First-principles data

Calculations on InCuS (space group Pma2) with rVV10 yield an enthalpy of formation of -0.19 eV atom⁻¹. With DFT (r2SCAN), we obtain for MnRuO3 (space group R3c) (+2% biaxial strain in the (0001) plane) (remark: doubtful) an electronic density of states near the Fermi level (within about 0.2 eV) of 0.400 states/eV per atom, a degree of spin polarisation around EF of 100 % and a largest on-site spin moment of 3.428 μB. With PBE+D3(BJ), we obtain for ordered WS1.5Se0.5 (space group P3m1) a c33 of 68.22 GPa, a c44 of 22.48 GPa and a polycrystalline Poisson's ratio ν (Hill average) of 0.197. Calculations on VW2NbS8 (space group Pmm2) (-0.75% biaxial strain parallel to (010)) with PBE+D3(BJ) yield a maximum first-shell bond length around vanadium of 2.374 Å and a strain along the (010) plane normal of 0.183 %. With DFT-PBE, we obtain for HfVCr4 (space group P-3m1) a magnetization M of 0.00 μ_B/atom. Calculations on HfZr2TaSe8 (space group P2/m) (-3.6% strain applied along the [001] axis) with DFT (LDA) yield an electronic density of states near the Fermi level (within about 0.4 eV) of 0.298 states/eV per atom. Calculations on W5N6 (space group P6_3/mcm) (keeping the Nb5N6 lattice) with rev-vdW-DF2 yield an electronic density of states near the Fermi level (within about 0.4 eV) of 0.462 states/eV per atom. With SevenNet-l3i5 (machine-learned potential), we obtain for hafnium germanate (HfGeO4) (space group P-42_1m) a V/N of 11.2 Å³ per atom. Experimentally, HfGeO4 (I41/a) has a volume of 10.34 Å³/atom (diffraction).